compound & symmetry & system & measured & functional & result \\
\hline
Mn1 Ni3 Se2 Te2 & Cmm2, #35 & - & - & DFT-PBEsol & unit cell dimension a 7.634 Å; unit-cell parameter b 7.697 Å; c-axis lattice parameter 5.421 Å; calculated density 6.717 g cm⁻³; average nearest-neighbor distance ⟨d$_{NN}$⟩ 2.320 Å \\
Ge4 Se1 Te3 & Pm, #6 & P = 2 GPa & - & DFT-HSE06 & unit cell dimension a 4.218 Å; unit-cell parameter b 8.151 Å; c-axis lattice parameter 5.887 Å; calculated density 6.179 g cm⁻³; average nearest-neighbor distance ⟨d$_{NN}$⟩ 2.701 Å; min. Ge–1NN distance 2.593 Å \\
Se6 Sn1 Te2 Zr3 & P1, #1 & P = 1 GPa & - & r²SCAN+D3(BJ) & unit cell dimension a 6.672 Å; unit-cell parameter b 7.699 Å; c-axis lattice parameter 7.707 Å; calculated density 5.731 g cm⁻³; average nearest-neighbor distance ⟨d$_{NN}$⟩ 2.692 Å; min. Se–1NN distance 2.617 Å \\
scheelite-type SrMoO$_{4}$ & I4$_{1}$/a, #88 & - & a = 5.38, c = 11.97 Å (scheelite type), density 4.662 g/cm³ (scheelite) & DFT-HSE06 & unit cell dimension a 5.427 Å; c-axis lattice parameter 12.06 Å; calculated density 4.629 g cm⁻³; average nearest-neighbor distance ⟨d$_{NN}$⟩ 1.903 Å; min. O–1NN distance 1.763 Å; maximum distance from O to its first-shell neighbors 1.763 Å \\
As2 K2 Sn1 & Ibam, #72 & under uniaxial strain of +1.6% in the [010] direction & - & DFT-HSE06 & unit cell dimension a 7.236 Å; unit-cell parameter b 13.69 Å; c-axis lattice parameter 6.949 Å; calculated density 3.346 g cm⁻³; average nearest-neighbor distance ⟨d$_{NN}$⟩ 2.947 Å; min. K–1NN distance 3.421 Å \\
Be1 Cd3 S4 & I-42m, #121 & - & - & DFT-HSE06 & unit cell dimension a 5.635 Å; c-axis lattice parameter 11.14 Å; calculated density 4.457 g cm⁻³; average nearest-neighbor distance ⟨d$_{NN}$⟩ 2.287 Å; min. S–1NN distance 2.132 Å; maximum distance from S to its first-shell neighbors 2.132 Å \\
Au1 Cu3 S2 & R32, #155 & under uniaxial strain of +1.5% in the [0001] direction & - & DFT-r2SCAN & unit cell dimension a 6.911 Å; c-axis lattice parameter 8.286 Å; calculated density 6.566 g cm⁻³; average nearest-neighbor distance ⟨d$_{NN}$⟩ 2.186 Å; min. S–1NN distance 2.160 Å; maximum distance from S to its first-shell neighbors 2.313 Å \\
Hg1 Ta8 & I4/mmm, #139 & under uniaxial strain of +1.6% in the [110] direction & - & DFT-r2SCAN & unit cell dimension a 9.821 Å; c-axis lattice parameter 3.435 Å; calculated density 16.53 g cm⁻³; average nearest-neighbor distance ⟨d$_{NN}$⟩ 2.836 Å; min. Hg–1NN distance 2.909 Å; maximum distance from Hg to its first-shell neighbors 3.435 Å \\
C1 Si7 & P-4m2, #115 & - & - & DFT-r2SCAN & unit cell dimension a 3.649 Å; c-axis lattice parameter 10.43 Å; calculated density 2.495 g cm⁻³; average nearest-neighbor distance ⟨d$_{NN}$⟩ 2.217 Å; min. C–1NN distance 2.076 Å; maximum distance from C to its first-shell neighbors 2.076 Å \\
Al1 Cu6 Ni1 & P4/mmm, #123 & - & - & DFT-r2SCAN & unit cell dimension a 3.600 Å; c-axis lattice parameter 7.142 Å; calculated density 8.379 g cm⁻³; average nearest-neighbor distance ⟨d$_{NN}$⟩ 2.516 Å \\
Al3 Zr2 & Fdd2, #43 & - & a = 9.601, b = 13.906, c = 5.574 Å (on the paper's own axes), density 4.7 g/cm³ (X-ray density) & DFT-r2SCAN & unit cell dimension a 9.586 Å; unit-cell parameter b 13.94 Å; c-axis lattice parameter 5.565 Å; calculated density 4.706 g cm⁻³; average nearest-neighbor distance ⟨d$_{NN}$⟩ 2.732 Å; min. Al–1NN distance 2.634 Å \\
body-centered cubic V & - & - & a = 3.028 Å (bcc, calcium-reduced metal), density 6.1 g/cm³ (293 K) & DFT-r2SCAN & unit cell dimension a 2.983 Å; calculated density 6.372 g cm⁻³; average nearest-neighbor distance ⟨d$_{NN}$⟩ 2.584 Å; min. V–1NN distance 2.584 Å; maximum distance from V to its first-shell neighbors 2.584 Å \\
As1 Li2 S4 Tl1 & I-42m, #121 & - & - & DFT-HSE06 & unit cell dimension a 6.613 Å; c-axis lattice parameter 8.341 Å; calculated density 3.837 g cm⁻³; average nearest-neighbor distance ⟨d$_{NN}$⟩ 2.386 Å; min. Tl–1NN distance 3.158 Å; maximum distance from Tl to its first-shell neighbors 3.421 Å \\
O8 Sr2 W3 & C2/m, #12 & (010)-plane biaxial strain: -3.6% & - & DFT-r2SCAN & unit cell dimension a 11.88 Å; unit-cell parameter b 6.045 Å; c-axis lattice parameter 4.777 Å; calculated density 8.530 g cm⁻³; average nearest-neighbor distance ⟨d$_{NN}$⟩ 2.064 Å; min. W–1NN distance 1.993 Å \\
Al1 Mg2 Na1 S3 Se1 & Cm, #8 & (010)-plane biaxial strain: +2% & - & DFT-HSE06 & unit cell dimension a 8.672 Å; unit-cell parameter b 8.391 Å; c-axis lattice parameter 6.768 Å; calculated density 2.369 g cm⁻³; average nearest-neighbor distance ⟨d$_{NN}$⟩ 2.386 Å; min. Se–1NN distance 2.392 Å \\
Hf2 S5 Te3 Zr2 & Pm, #6 & - & - & r²SCAN+D3(BJ) & unit cell dimension a 6.479 Å; unit-cell parameter b 3.709 Å; c-axis lattice parameter 13.03 Å; calculated density 5.760 g cm⁻³; average nearest-neighbor distance ⟨d$_{NN}$⟩ 2.625 Å; β angle of the conventional unit cell 94.24 deg \\